## PbSnTe2 (#59)
revM06 results
calculated E_gap: 2.03 eV

## NiC2N2SeS (Cm), -1.5% uniaxial strain along [010]
PBEsol+DMFT results
calculated E_gap: 2.42 eV

## GeInS3 (#12), -2% equibiaxial strain in (001)
HSE06+D3(BJ) results
calculated E_gap: 1.82 eV

## NbTe3Se8 (C2/m)
HSE06+D3(BJ) results
calculated E_gap: 0.00 eV

## Pd2PtTl (#12)
optB88-vdW results
calculated E_gap: 0.00 eV

## Au2CaP4 (#139)
HSE results
calculated E_gap: 0.00 eV

## GaInSTe2 (#9)
MN12-SX results
calculated E_gap: 1.89 eV

## AgPd2Sr2 (#71)
HSE03 results
calculated E_gap: 0.00 eV

## Cd3HgS3Te (#7)
HISS results
calculated E_gap: 1.94 eV

## Al3BN4 (#215), +0.5% equibiaxial strain in (110)
HSE results
calculated E_gap: 4.58 eV

## InAl2AsBi2 (P3m1), on the lattice of InAl2AsSb2
HSE results
calculated E_gap: 0.00 eV

## InGaZnO4 (R3m), -0.75% uniaxial strain along [1-100]
HSE results
calculated E_gap: 2.99 eV
measured: unstrained InGaZnO4 (R-3m): band gap 3.27 eV (powder, optical gap)